r²SCAN gives CoCs<sub>5</sub>Cl<sub>6</sub>F<sub>2</sub> (#123) an E<sub>form</sub> of -2.07 eV per atom. r²SCAN predicts that In<sub>2</sub>Co (#70) (remark: the magnetic order is undecided) has a magnetic moment of 0.00 μB/atom. PBE gives CsAg3Se2 (C2/m) a mean atomic volume of 27.2 Å³ per atom. When it is measured, the volume is 26.02 Å³/atom (diffraction). r2SCAN+U predicts that α-FeF<sub>3</sub> has a maximum local moment m<sub>max</sub> of 4.08 μB, a magnetisation μ<sub>0M</sub> of 0.00 T and an E(lowest non-FM order) − E(FM) of -134.6 meV per magnetic atom. Measurements on FeF3 (R-3c) find an ordered moment of 4.45 μB (rhombohedral, for Fe, neutron diffraction) and a saturation magnetisation of 0.004 T (300 K).